trigonal Na3Si2B6 (space group P-3m1, no. 164) was studied in r2SCAN, where its incompressibility equals 70 GPa.
hexagonal magnesium oxide (space group P63/mmc, no. 194) was studied in r2SCAN, where its incompressibility equals 164 GPa. In experiments on MgO (NaCl-type cubic, Fm-3m), the bulk modulus is 160 GPa (powder, 300 K, synchrotron XRD in diamond-anvil cell).
K2NiF4-type calcium orthogermanate was studied in r2SCAN, where its incompressibility equals 155 GPa.
Within r2SCAN+rVV10, BiGeTe2 (space group P-3m1) is found to have an incompressibility of 32 GPa.
Within r2SCAN, trigonal Y3Mg50Zr (space group P3m1, no. 156) is found to have an incompressibility of 39 GPa.
Within r2SCAN, hexagonal Lu3Y2Ge3 (space group P63/mcm, no. 193) is found to have an incompressibility of 78 GPa.
rhombohedral AgRh3V2O10 (space group R-3m, no. 166) was studied in r2SCAN+rVV10, where its incompressibility equals 100 GPa.
Sc14Hf3Zn31 (space group P3m1) was studied in r2SCAN, where its incompressibility equals 89 GPa.
trigonal Hf2TiNb4C5 (space group P-3m1, no. 164) was studied in r2SCAN, where its incompressibility equals 236 GPa.
Within r2SCAN, orthorhombic Zr3O3N2 (space group Cmc21, no. 36) is found to have an incompressibility of 193 GPa.
orthorhombic Nb6GaC4 (space group Cmcm, no. 63) was studied in r2SCAN, where its incompressibility equals 239 GPa.
Within r2SCAN, tetragonal Sc2BiAs (space group P4/nmm, no. 129) is found to have an incompressibility of 73 GPa.